{"compound": "TlGaSTe", "space_group": "P3m1", "system": "+1% biaxial strain in the (0001) plane", "method": "vdW-DF-C09", "mean atomic volume [Å3/atom]": 29.1}
{"compound": "Na2CuSbS4", "space_group": "#25", "method": "PBEsol+DMFT", "theoretical E_g [eV]": 0.00}
{"compound": "Fe5Co4Ni", "space_group": "#83", "system": "+3% shear, axes [100] and [001]", "method": "DFT-PBEsol", "net magnetic moment μ [μ_B/atom]": 2.11, "experiment": "unstrained Fe5Co4Ni (alloy, Im-3m): saturation moment per atom = 2.126 μB (300 K, VSM saturation at room temperature)"}
{"compound": "Ga3Al3P4N2", "space_group": "#156", "system": "(11-20) biaxial strain, ε_∥ = -3.6%, ε_⊥ = 0", "method": "DFT (LDA)", "theoretical E_g [eV]": 0.00}
{"compound": "V3Ru3Ga2", "space_group": "#160", "method": "HSEsol", "theoretical E_g [eV]": 0.00}
{"compound": "zinc-blende CdS", "space_group": "F-43m", "system": "+1% uniaxial strain along [110]", "method": "DFT-r2SCAN", "effective mass of electrons [m_e]": 0.15, "experiment": "unstrained CdS (wurtzite, zincblende): electron mass = 0.21 m_e (300 K)"}
{"compound": "MnS2", "space_group": "P63mc", "system": "spins parallel", "method": "DFT (LDA)", "mean atomic volume [Å3/atom]": 15.3, "experiment": "MnS2 (Pa-3): volume = 18.76 Å³/atom (diffraction)"}
{"compound": "YTaO4 (yttrium tantalate)", "space_group": "#115", "system": "P = 7.5 GPa", "method": "SevenNet-0 (machine-learned potential)", "mean atomic volume [Å3/atom]": 11.1, "experiment": "YTaO4 (P2/c) at ambient pressure: volume = 12.21 Å³/atom (diffraction)"}
{"compound": "CsNa2NbSe4", "space_group": "#121", "method": "PET-MAD-S 1.6+D3(BJ) (machine-learned potential)", "lowest Γ-point phonon frequency excluding acoustic modes (imaginary reported as negative) [cm^-1]": 37.03}
{"compound": "Nb6MnMg", "space_group": "#200", "method": "DFT-HSE06", "mean atomic volume [Å3/atom]": 16.9}
{"compound": "RbVBr6", "space_group": "#216", "method": "DFT-HSE06", "mean atomic volume [Å3/atom]": 37.0}
{"compound": "NaAg2GaCl6", "space_group": "#146", "system": "in the NaAg2InCl6 lattice", "method": "DFT-PBEsol", "G_VRH [GPa]": 6.59, "polycrystalline Young's modulus (Hill) [GPa]": 18.21, "second-order elastic constant C11 [GPa]": 41.27, "second-order elastic constant C12 [GPa]": 27.96, "second-order elastic constant C13 [GPa]": 16.14}